crystal & space group & case & theory & volume [Å³/atom] & lab value \\
\hline
TiTaIr2 & Pm & - & optB88-vdW & 16.0 & - \\
Zr3B4 & Immm, orthorhombic & - & DFT (r2SCAN) & 12.1 & - \\
open-framework Si (Si24) & Cmcm & +1% biaxial strain in the (010) plane & DFT-PBEsol & 21.9 & unstrained Si (Fd-3m): volume 20.02 Å³/atom (diffraction) \\
PtS & P42/mmc, tetragonal & - & hybrid DFT (HSE06) & 18.6 & volume 18.36 Å³/atom (diffraction) \\
Ga5NPAs3 & Cm, monoclinic & - & hybrid DFT (HSE06) & 19.6 & - \\
BN & Fmm2 & -1% biaxial strain in the (010) plane & rev-vdW-DF2 & 8.8 & unstrained BN (F-43m): volume 5.91 Å³/atom (diffraction) \\
GaAsSSe3 & P1, triclinic & - & hybrid DFT (HSE06) & 27.6 & - \\
Zr4V3CrGe4 & C2/m & at 10 GPa & PET-OMAD-S (machine-learned potential) & 15.3 & - \\
ScGa2AlN4 & Amm2, orthorhombic & +0.75% axial strain in the [100] direction & DFT-PBEsol & 11.9 & - \\
CuS & P63mc, hexagonal & - & PET-OMat-S (machine-learned potential) & 17.6 & CuS (P63/mmc): volume 17.04 Å³/atom (diffraction) \\
CsKPdSi2 & P-6m2 & - & hybrid DFT (HSE06) & 41.7 & - \\
DyTi2Co2 & I4/mmm & -1.5% uniaxial strain along [100] & DFT-PBEsol & 16.2 & - \\